N_O defect in amorphous InGaZnO4 with a low mass density of 5.53 g cm⁻³, at an O site originally bonded to Zn at 2.07 Å, In at 2.09 Å, In at 2.15 Å, Zn at 2.17 Å, Fermi level at the conduction band minimum, against ½N2 and ½O2 by DD-PBE0 (remark: a learned potential made the glass; not checked against measurements, and a related check on crystals missed; one site in one model) -> formation energy (charge +1) 6.30 eV, formation energy (charge -1) 3.59 eV
amorphous HfO2 with 6.7 OH per nm², reaction O-H* + HfI4 → O-HfI3* + HI at a full inhibitor layer of (dimethylamino)trimethylsilane (bound by SiMe3(NMe2) + H* → SiC3H9* + C2H7N; 2.5 per nm²), less one molecule per cell,, 1.19 nm² cell by optB88-vdW//r2SCAN+rVV10 (remark: not checked against measurements; one patch of a glass that a learned potential made) -> reaction energy (from the separated reactants to the adsorbed products) -1.95 eV, reaction energy (from the separated reactants to the separated products) -1.45 eV
asymmetric Σ9 [1-10] tilt boundary in face-centred cubic rhodium with boundary plane (111) in one grain and (-1-15) in the other by r²SCAN (remark: this method missed its lab check) -> grain boundary energy 1.243 J/m², excess volume per area 0.22 Å
Si-substituted Pca2₁ HfO2, 6.25% of cation sites, (001) film with ε_xx = ε_yy = 0% in the film plane, one quasirandom Hf30Si2O64 supercell, monodomain, index 1 for the long axis, index 3 for the polarization direction relative to fluorite by r2SCAN+rVV10 (remark: not checked against measurements) -> elastic constant C11 306 GPa, elastic constant C22 393 GPa, elastic constant C33 390 GPa, elastic constant C23 137 GPa, elastic constant C13 85 GPa, elastic constant C12 125 GPa
Si(100)-(2×1) surface made up of H–Si–Si–NH2 dimers with all NH2 groups on one side of the row, band of the rock of NH2 bonded to Si (mixed with the Si-N stretch of NH2 bonded to Si; the lower in wavenumber of 2 such; 3 modes per cell) at the reacting site after the step N-H* + MoO2Cl2 → N-MoO2Cl* + HCl, 1.2 nm² supercell by r2SCAN+rVV10 (remark: not checked against measurements; this method's intensities are noisy on Si and Ge, and weak ones by twofold or more; the product may have lower forms) -> infrared intensity (per cell, field normal to the surface) 2.2 km/mol
Ta3AlC2 in P63/mmc by HSE06 (remark: not checked against measurements; this method found a gap on its coarse mesh, which may be false) -> Fermi surface area summed over both spins 3.51 Å⁻², mean Fermi velocity 5.70 ×10⁵ m/s, density of states at the Fermi level 0.0515 states/(eV atom)
amorphous SiO2 surface with OH at an areal density of 4.1 nm⁻², C atom (in C2H7NSi; bonded to 3 H and N; one of 2 alike) of the adsorbed product of the step O-H* + O-SiH(NMe2)2* → (O)2SiH(NMe2)* + HNMe2 (earlier: SiH(NMe2)3 binds at O-H and loses NMe2 as HNMe2), surface concentration Γ = 0.69 nm⁻² by r2SCAN ΔSCF on r2SCAN+rVV10 geometries (remark: not checked against measurements; one small patch, and a learned potential made the glass; the surface is metastable, as it has a lower form; the product may have lower forms) -> core-level C 1s binding-energy shift (relative to C bonded to 3 H and N in gaseous SiH(NMe2)3) 0.33 eV, initial-state part of the C 1s shift (relative to C bonded to 3 H and N in gaseous SiH(NMe2)3) 0.72 eV, final-state (screening) part of the C 1s shift (relative to C bonded to 3 H and N in gaseous SiH(NMe2)3) -0.39 eV
gaseous NbEtF4⁺, doublet, cation of: ethyltetrafluoroniobium by ωB97X-D3(BJ) -> Nb-C distance (center to ligand) 2.564 Å, Nb-F distance (center to ligand) 1.804 Å, smallest C-Nb-F angle 80 degrees, largest C-Nb-F angle 180 degrees, smallest F-Nb-F angle 100 degrees, largest F-Nb-F angle 117 degrees
Mg-substituted m-phase Hf0.5Zr0.5O2 (P21/c) with a Mg cation fraction of 3.12% and a compensating O-vacancy fraction of 1.56%, lattice-matched to the polar phase's (001) plane under 0% biaxial strain, own minimum-energy orientation, cation disorder from a single Zr16Hf15MgO63 SQS by r2SCAN+rVV10 -> density 7.805 g/cm³, effective polar phonon frequency 349 cm-1
vapor-phase conversion of RhCl(PF3)2 and AlH(CH3)2 into RhH(PF3)2 and Al(CH3)2Cl by exchange of ligands by r2SCAN-D4//ωB97X-D3(BJ) (remark: not checked against measurements) -> reaction enthalpy at 298 K -68.7 kJ/mol
gas-phase reaction MoOBr4 + NH3 → MoOBr3(NH2) + HBr by transition-state theory on CCSD(T)//ωB97M-V (remark: not checked against measurements; the barrier from the reactants' complex may be much higher) -> log10 of the rate per molecule in s⁻¹ under 100 Pa of the co-reactant (200 °C) -3.2, log10 of the rate per molecule in s⁻¹ under 100 Pa of the co-reactant (300 °C) -2.2, log10 of the rate per molecule in s⁻¹ under 100 Pa of the co-reactant (400 °C) -1.6
single Ti adatom at a close-packed step on the Mo(110) surface by r2SCAN+rVV10 (remark: this method missed its lab check on barriers; the slab's magnetism may be an artefact) -> hopping barrier on the upper terrace 0.389 eV, hopping barrier along the step's foot 0.467 eV, barrier for descending the step by a hop, from its upper edge 1.328 eV, Ehrlich-Schwoebel barrier by a hop (descent saddle less terrace saddle) 1.303 eV, barrier for descending the step by exchange, from its upper edge 0.966 eV, Ehrlich-Schwoebel barrier by exchange (descent saddle less terrace saddle) 0.941 eV
C in Fd-3m, O on C's site next to a vacancy of C, charge 0, spin 1, about C3v symmetry by PBEsol on HSE06 geometries (remark: such values missed their lab check; not corrected for spin contamination) -> zero-field splitting D (spin-spin part only) 3201 MHz, size of the zero-field splitting E (spin-spin part only) 0.00 MHz
self-trapped-hole peroxide state (q = +2) in a-In-Ga-Zn-O with In:Ga:Zn = 5:1:6, on atoms within a few Å of an O site at the top of the valence band, originally bonded to Ga at 1.88 Å, Zn at 2.00 Å, In at 2.15 Å, Zn at 2.17 Å, Fermi level at the conduction band minimum, against the perfect film by HISS (remark: a learned potential made the glass; not checked against measurements, and a related check on crystals missed; one site in one model; includes a lasting rearrangement of the glass) -> formation energy (charge +2) 3.66 eV
Cu at the Mo(110)/α-quartz SiO2(0001) coincidence interface with O-terminated SiO2, lowest-energy interstitial site, 1 solute per 1.19 nm², 17:6 surface-cell coincidence, twist 4.7°, SiO2 strain -0.9% and -4.3% by r²SCAN (remark: not checked against measurements; an idealized interface, with no sites tried inside the SiO2; the partner has distorted) -> segregation energy from a substitutional site in bulk Mo (negative if bound) -1.37 eV
tantalum phosphide (TaP) in I41md, freestanding [100]-oriented nanowire, 0.98 nm in diameter,, 16-atom Ta8P8 repeat unit by r²SCAN (remark: magnetic here, unlike the bulk, perhaps spuriously) -> largest atomic magnetic moment 0.45 μB, lowest atomic magnetic moment (negative if opposed to the largest) -0.05 μB, net sum of the atomic magnetic moments (per 16-atom cell) 0.74 μB
polar o-phase (Pca21) Hf0.5Zr0.5O2 (100) film with 6 layers of metal ions and vacuum on both sides, polar axis c, Hf and Zr in alternate planes, 1×2 cell, bare, doped with 1 La for Hf and 1 interstitial H per 51 Å² cell, dopants in the second cation layer at the face with the lower vacuum level before doping by r2SCAN on r2SCAN+rVV10 geometries (remark: not checked against measurements; includes a move of the H to the surface) -> solution energy (taking up hexagonal La2O3 and H2O and giving off monoclinic HfO2) -0.319 eV per La, change on doping in the vacuum-level step (face with the higher vacuum level before doping minus face with the lower vacuum level before doping) 0.74 eV
MgAg2Cd in Fm-3m by RPBE -> lattice constant a 6.810 Å [lab value: a = 6.639 Å (diffraction)]
single In adatom on suspended monolayer 1H (trigonal prismatic) MoS2 with one Mo site occupied by Nb, at the first-order saddle point of the penetration path by r2SCAN+rVV10 -> shortest In-Nb distance 3.22 Å, deformation energy of the sheet 7.45 eV
am-In2O3, In atom (bonded to 6 O; 2.90 Å from the defect) (the higher in shift of 2 such) at interstitial H (charge -1; as a hydroxyl; nearest metals In at 2.9 Å, In at 2.9 Å, In at 2.9 Å, In at 3.0 Å and In at 3.0 Å) by r²SCAN (remark: not checked against measurements; a learned potential made the glass; it may ionize in a larger cell; metals trap two of the electrons, and in HSE06 such forms are almost never as stable as charge +1; includes a lasting rearrangement of the glass; without the cell's charged background, about 0.2 eV higher per unit of positive charge; with the core hole its sign may differ) -> initial-state In 1s binding-energy shift (relative to its element's mean in the defect-free film) 0.14 eV, initial-state In 1s binding-energy shift (relative to the same atom without the defect) 0.21 eV
amorphous In-Zn oxide (In:Zn = 1:1), In atom (bonded to 6 O; 3.07 Å from the defect) at interstitial H (charge +1; as a hydroxyl; nearest metals Zn at 2.4 Å, Zn at 2.6 Å, In at 2.6 Å, In at 2.8 Å and In at 3.0 Å) by HSE06 on r2SCAN geometries (remark: such values missed their lab check, which had only other elements; a learned potential made the glass) -> quadrupole coupling C_Q of ¹¹⁵In -230 MHz
pseudomorphic ruthenium on silver (110) by r2SCAN+rVV10 -> biaxial misfit strain (positive if stretched) (against fcc (110) at the same volume per atom) 8.2 %
bare TiN(100), MoCl5 adsorbed on a full inhibitor layer of bis(dimethylamino)dimethylsilane (bound by SiMe2(NMe2)2 → SiC4H12N* + C2H6N*; 1.1 per nm²), 1.78 nm² cell by r2SCAN+rVV10 -> shortest distance from the molecule's Cl to the surface's Ti 2.50 Å, height of the precursor's Mo above the undisturbed layer's top heavy atom 1.2 Å, net Bader charge of the adsorbed molecule -1.59 e
180° domain wall on the (10-10) plane in wurtzite BeO, zigzag IDB* between domains of opposite polarity by r2SCAN+rVV10 (remark: not checked against measurements) -> wall energy 229.8 mJ/m², barrier for the whole wall to move one step 511.4 mJ/m², field that removes the barrier for the whole wall to move at 0 K 34 MV/cm, change in polarization across the wall 248.6 μC/cm²
interstitial C near the interface of SiO2 on 4H-SiC(1-100), 1.1 Å into the amorphous SiO2 from interface 1, bonded to 1 C + 1 O at charge +2, bonded to 1 O + 2 Si at charge -2 by r²SCAN (remark: one site in one model; includes a wider rearrangement of the stack; the defect moves or rebonds away from this site; the same calculation in HSE06 missed its lab check) -> transition level above valence band of 4H-SiC (+2/+1) 0.77 eV
TiN(001)/a-ZrO2/TiN(001) stack with 5.2 extra O atoms per nm², Ti atom (bonded to 1 O at 1.83 Å and 5 N at 2.12 to 2.33 Å; in the electrode's outer plane) in a stack by LAK ΔSCF on r2SCAN geometries (remark: atoms' shifts narrowly missed their lab check; one small model of the interface) -> core-level Ti 2p3/2 binding energy (from the Fermi level, calibrated to one measured line) 456.01 eV, core-level Ti 2p binding-energy shift (relative to the mean line inside the electrode) 1.04 eV
Si0.5Ge0.5(100)-(2×1), with one H on each dimer atom, F atom (in CF2; bonded to C; one of 2 alike) of reacted CF2 (inserted into a surface Ge-Si bond), coverage 0.82 per nm² by r2SCAN+rVV10 (remark: one random arrangement of the alloy; other products may be lower) -> bond length F-C 1.39 Å, height above the adsorbate-free surface's top heavy atom 1.9 Å
gaseous AuI2⁺, triplet, cation of: gold diiodide by r2SCAN-D4//ωB97X-D3(BJ) (remark: the singlet is spin-contaminated, so the true gap is probably about twice this; a ground state's spin is unsure) -> electronic energy of the singlet relative to the triplet 0.16 eV
Si–N bond cleavage by HF together with H3O⁺ in the silicon nitride cluster model Si(NH2)2(OH)-NHSiH3 in aqueous solution, reactants plus 3 explicit H2O, preformed etchant complex conc. 1 M, associative mechanism, alt. to lowest path found by ωB97M-V/C-PCM//B3LYP-D4 (remark: this method missed its lab check; ωB97M-V's Si-N barriers are far below those from measured etch rates) -> Gibbs energy barrier at 25 °C (largest rise from the reactants or any minimum reached first) 40.5 kJ/mol
the reaction H2O* + Cl* → HCl* + OH* on Al-terminated Al3Ta(110) by RPBE//rev-vdW-DF2 (remark: a lower minimum lies just before the saddle) -> activation barrier from the separately adsorbed reactants 0.57 eV
clean Co(0001) surface, inhibitor layer of butanal (bound by butanal → C4H7O* + ½ H2), 1.47 nm² surface unit cell, packing density 0.7 molecules/nm² by r2SCAN+rVV10 -> mean length of the C-Co bonds to the surface 2.07 Å, mean length of the O-Co bonds to the surface 2.07 Å, mean Bader charge of a molecule's largest adsorbed fragment -0.57 e, change in the cell's dipole moment from the uninhibited surface (positive if its positive end points outward) 0.39 e Å
B20 CoSi in P213, Ga on Co's site by RPBE (remark: not checked against measurements) -> lowest principal value of the elastic dipole (positive if it expands the crystal) 9.0 eV, middle principal value of the elastic dipole (positive if it expands the crystal) 9.0 eV, highest principal value of the elastic dipole (positive if it expands the crystal) 12.6 eV